DFT results

Compound, Space group, Method, Result, lab value
SbAsBi6, R3m, HSE, V/N 34.3 A^3/atom, -
HfZr3Ag2, P4mm, GGA-PBEsol, bulk modulus 116 GPa, -
MgZn₂O₃, Cc, DD-r²SCANH, theoretical Eg 4.47 eV, "MgZn2O3 (alloy, P63mc): band gap 3.99 eV (film, optical transmission)"
NaF₂H, P6₃/mmc, GGA-PBEsol, lowest zone-centre optic mode frequency (negative when imaginary) 39.54 cm-1; average high-frequency dielectric constant 1.728; long-wavelength refractive index n∞ averaged over polarisation directions 1.315; Δn (ne − no) 0.075, "NaF2H (R-3m): refractive index 1.331 (at 589 nm, greatest principal value)"